{"formula": "Bi2Ge3S6", "sg": "R3m", "case": "negative charge carriers (e⁻)", "xc": "r2SCAN + spin-orbit coupling", "remark": "The undoped crystal's own electrons and holes change the coefficient by 10 μV/K or more up to 10²¹ per cm³ at 300 K, up to 10²¹ at 600 K and up to 10²¹ at 900 K, and the second set's often at heavier doping and lower temperature too. Those values, of which some even have their sign reversed, hang on the overlap, and on giving electrons and holes the same relaxation time. r2SCAN can close a real gap. HSE06 gives these bands no gap", "maximum PF/τ at room temperature [×10¹⁰ W/(m K² s)]": 0.70, "maximum PF/τ at 600 K [×10¹⁰ W/(m K² s)]": 1.5, "maximum PF/τ at 900 K [×10¹⁰ W/(m K² s)]": 1.7}
{"formula": "Au2BaGeS4", "sg": "C222_1", "xc": "r²SCAN", "magnitude of CQ(Au) [MHz]": 622, "highest nuclear quadrupole resonance frequency of gold [MHz]": 313, "quadrupole asymmetry parameter for germanium": 0.18}
{"formula": "silver copper sulfide (AgCuS)", "sg": "Pnma", "xc": "GW (G0W0@r2SCAN)", "calculated energy gap [eV]": 1.05, "expt.": "AgCuS (room-temperature orthorhombic (beta), Cmc21): band gap = 0.9 eV (optical diffuse reflectance)"}
{"formula": "Sr3Al2 intermetallic", "sg": "Cmmm", "xc": "r²SCAN", "average partial charge on aluminum by Bader partitioning [e]": -1.35}